Simulation summary

Crystal  Symmetry  Case  Method  Result  observed
C18H10O2  P2_1/c  -  GW (G0W0@r2SCAN)  theoretical minimum direct band gap 4.586 eV  -
C6H5I2N  P2_12_12_1  +2% biaxial (010) strain at constant perpendicular cell length  HSEsol+SOC  theoretical minimum direct band gap 3.744 eV  -
ordered In0.5Ga0.5N  P-3m1  -  HSE06 hybrid DFT  theoretical minimum direct band gap 1.833 eV; hole effective mass (harmonic mean over directions) 0.590 m_0  In0.5Ga0.5N (alloy, wurtzite, P63mc): band gap = 1.75 eV (film, 295 K, optical absorption)
Ag2I4BrCl  Pm  -  BEEF-vdW  theoretical minimum direct band gap 1.543 eV  -